compound & symmetry & case & measured & theory & remark & result \\
\hline
hexagonal TiSi$_{2}$C$_{3}$ & P6$_{3}$mc, #186 & - & - & DFT-PBE & - & unit-cell edge length a 3.158 Å; lattice constant c 15.81 Å; theoretical density 3.407 g/cc; mean nearest-neighbor separation 1.922 Å \\
monoclinic La$_{2}$YLuO$_{6}$ & P2$_{1}$/c, #14 & (001) in-plane biaxial strain of +1% & - & DFT-PBE & - & unit-cell edge length a 5.920 Å; cell length b 6.119 Å; lattice constant c 10.28 Å; theoretical density 6.955 g/cc; mean nearest-neighbor separation 2.260 Å; shortest O–neighbor distance in the first coordination shell 2.213 Å \\
CoBr$_{2}$ & - & isolated sheet & - & DFT-PBEsol & - & unit-cell edge length a 3.622 Å; mean nearest-neighbor separation 2.533 Å; height difference Δz between the highest and lowest atoms 2.858 Å; shortest Co–neighbor distance in the first coordination shell 2.533 Å; maximum first-shell bond length around cobalt 2.533 Å \\
Sc2Ge2Te5 & P-3m1 & - & - & rVV10 & - & unit-cell edge length a 4.235 Å; lattice constant c 17.25 Å; theoretical density 5.414 g/cc; mean nearest-neighbor separation 2.957 Å \\
tetragonal Ti$_{4}$H$_{5}$ & P$\bar{4}$2m, #111 & (001) in-plane biaxial strain of +1.5% & - & DFT-PBE & - & unit-cell edge length a 4.304 Å; lattice constant c 4.472 Å; theoretical density 3.939 g/cc; mean nearest-neighbor separation 1.889 Å; shortest Ti–neighbor distance in the first coordination shell 1.879 Å; maximum first-shell bond length around titanium 1.932 Å \\
orthorhombic BaTlVO$_{4}$ & Pnma, #62 & - & a = 7.889, b = 5.889, c = 10.397 Å (diffraction, on the paper's own axes) & PBE+U & - & unit-cell edge length a 7.984 Å; cell length b 6.032 Å; lattice constant c 10.58 Å \\
rhombohedral Y$_{4}$AgHg$_{2}$In & R$\bar{3}$m, #166 & - & - & DFT-r2SCAN & - & unit-cell edge length a 5.232 Å; lattice constant c 25.70 Å; theoretical density 8.008 g/cc; mean nearest-neighbor separation 3.148 Å \\
monoclinic Li$_{2}$NiAlO$_{4}$ & C2/m, #12 & (001) in-plane biaxial strain of +1.5% & - & DFT-PBEsol & - & unit-cell edge length a 9.760 Å; cell length b 2.883 Å; lattice constant c 4.820 Å; theoretical density 4.080 g/cc; mean nearest-neighbor separation 1.925 Å; shortest Al–neighbor distance in the first coordination shell 1.877 Å \\
monoclinic NaCrSe$_{2}$ & C2/m, #12 & external pressure of 3 GPa & - & DFT-PBE & not the ground state & unit-cell edge length a 6.343 Å; cell length b 3.716 Å; lattice constant c 7.086 Å; theoretical density 4.867 g/cc; mean nearest-neighbor separation 2.633 Å; shortest Na–neighbor distance in the first coordination shell 2.913 Å \\
Ti3Cu2Al2 & I4mm & -4.5% biaxial strain in the (001) plane & - & DFT-r2SCAN & - & unit-cell edge length a 2.736 Å; lattice constant c 26.60 Å; theoretical density 5.413 g/cc; mean nearest-neighbor separation 2.613 Å; shortest Ti–neighbor distance in the first coordination shell 2.706 Å; maximum first-shell bond length around titanium 2.874 Å \\
orthorhombic HfZr$_{2}$TiN$_{4}$ & Pmm2, #25 & (001) in-plane biaxial strain of +2% & - & DFT-r2SCAN & - & unit-cell edge length a 3.183 Å; cell length b 5.492 Å; lattice constant c 5.340 Å; theoretical density 8.270 g/cc; mean nearest-neighbor separation 2.224 Å; shortest N–neighbor distance in the first coordination shell 2.195 Å \\
orthorhombic Nb$_{3}$Cr$_{2}$Ga$_{11}$Al$_{2}$ & Cmmm, #65 & - & - & DFT-PBE & - & unit-cell edge length a 3.802 Å; cell length b 39.16 Å; lattice constant c 3.787 Å \\